Within r2SCAN+rVV10, Br5Cs2Li3 (C2/m) is found to have an E_form of -1.86 eV/atom.
Within PBEsol+DMFT at 600 K with a fixed double counting, Mn2FeAl (Imm2) is found to have a proportion of states on the magnetic ions at the poorer edge of the DMFT band gap, defined as 0 if the gap is absent or set by a broad band of 0.00 %.
N2OTiZn2 (Cmc2_1) was studied in HSE, where its theoretical band gap equals 3.37 eV.
Within HSE, Bi6NpO12 (R-3) (remark: the magnetic order is undecided) is found to have a maximum local magnetic moment of 1.03 μB, a μ_0M_s of 0.04 T and a min(E_non-FM) − E_FM of 0.0 meV per magnetic atom.
Ba3BiO6 (P2_1/c) was studied in r2SCAN+rVV10, where its E_form equals -2.20 eV/atom.
In3Na3O8Pd (C2/m) was studied in r²SCAN, where its E_form equals -1.56 eV/atom.
CoS8Ti4 (C2/m) was studied in r²SCAN, where its E_form equals -1.43 eV/atom.
Within r2SCAN+rVV10, the (101) surface of Cu3SiTe4 (I-42m) is found to have a workfunction of 5.08 eV.
InSiTe3 (P-31m) was studied in G0W0 with the Wannier-Mott model (from r2SCAN), where its lowest G₀W₀-BSE excitation energy at Q = 0 equals 1.31 eV.
Within r²SCAN, pyrochlore lutetium titanate is found to have a V/N of 11.4 A^3/atom.
GaLa2Rh3 (R-3m) was studied in r²SCAN, where its mass per unit volume equals 9.53 g/cm3, its energy above the convex hull of competing phases equals -22 meV per atom, its cohesive energy E_c equals 5.37 eV/atom and its N(E_F) equals 0.38 per eV per atom.
Within r²SCAN, CdLaNi (Cmcm) is found to have a mass per unit volume of 7.63 g/cm3, an energy above the convex hull of competing phases of 19 meV per atom, a cohesive energy E_c of 3.55 eV/atom and a N(E_F) of 0.63 per eV per atom.
Within r²SCAN, CdLi2S4Si (Pmn2_1) is found to have a V/N of 20.7 A^3/atom.
Within r²SCAN, the (02-21) surface of Li6PdZn2 (R-3m) is found to have a surface formation energy of 0.71 J m⁻².
Within r²SCAN, NiIrO4 (P2/c) is found to have a V/N of 9.9 A^3/atom.
Ba2O5Sc2 (Ima2) was studied in r²SCAN, where its net spin moment equals 0.00 μ_B/atom.
Mg2O5S (C2/m) was studied in derived from AFQMC on cohesion (with the RPA's size correction), where its correlation energy contribution to cohesion equals 1.82 eV/atom.
Ca4H14Mg3 (P-62m) was studied in r²SCAN, where its mass per unit volume equals 1.80 g/cm3, its energy above the convex hull of competing phases equals 1 meV per atom and its cohesive energy E_c equals 2.70 eV/atom.
Ga2Se3 (gallium(III) selenide) (R-3c) was studied in r²SCAN, where its V/N equals 21.6 A^3/atom. In the lab, Ga2Se3 (Cc) shows a volume of 24.56 Å³/atom (diffraction).
O4RuZn(110) (P2/c) was studied in r²SCAN, where its workfunction equals 6.34 eV.
Within r²SCAN, FeNiPt2 (P4/mmm) is found to have a net spin moment of 1.29 μ_B/atom.
BaCu3O4 (Cmmm) was studied in r²SCAN, where its elastic shear modulus equals 41 GPa and its Young's modulus (Y) equals 106 GPa.
Within r²SCAN, Sb4Se3Te3 (Cm) is found to have a net spin moment of 0.00 μ_B/atom.
Within r²SCAN, Ca4Ga3Ge (Pmm2) is found to have a net spin moment of 0.00 μ_B/atom.